First-principles data

r2SCAN run on Zn6Te5S (I222) finished: mean atomic volume = 25 Å³/atom
PBEsol run on Sr4MgSe5 (I4/mmm) finished: mean atomic volume = 28 Å³/atom
PET-OMat-S (machine-learned potential) run on Au6AgAl2 (Fmmm) finished: mean atomic volume = 17 Å³/atom
r2SCAN run on HfZrTi2As2 (Cmmm) finished: mean atomic volume = 17 Å³/atom
PET-OMat-S (machine-learned potential) run on VAu2 (C2/m) finished: mean atomic volume = 16 Å³/atom [expt.: VAu2 (Cmcm): volume = 15.93 Å³/atom (diffraction)]
optB88-vdW run on α-La2WO6, -0.75% biaxial strain in the (001) plane finished: mean atomic volume = 15 Å³/atom [expt.: unstrained La2WO6 (Pmn21): volume = 15.04 Å³/atom (298 K, diffraction)]
r2SCAN run on KVCl6 (F-43m), -2% uniaxial strain along [111] finished: mean atomic volume = 28 Å³/atom
PBEsol run on CdPb4S5 (I4/mmm), +2% uniaxial strain along [100] finished: mean atomic volume = 25 Å³/atom
revTPSS run on Sr2ZrTiO6 (P4/mmm) finished: mean atomic volume = 13 Å³/atom
r2SCAN run on CaLaPd2As2 (P-3m1) finished: mean atomic volume = 22 Å³/atom
r²SCAN+rVV10 run on Hf4ZrSTe9 (Cm) finished: mean atomic volume = 30 Å³/atom
r2SCAN run on Ga2Al2PSb3 (C2) finished: mean atomic volume = 27 Å³/atom
HISS run on K4CdAs2 (R-3m) finished: mean atomic volume = 39 Å³/atom [expt.: volume = 38.42 Å³/atom (diffraction)]
MACE-MPA-0 (machine-learned potential) run on CoZn2Ge (P6_3/mmc) finished: mean atomic volume = 14 Å³/atom
N12 run on 211 MAX phase Hf2AlC finished: mean atomic volume = 16 Å³/atom
LDA run on CaK2Se2 (P-3m1), +1.6% biaxial strain in the (10-10) plane finished: mean atomic volume = 30 Å³/atom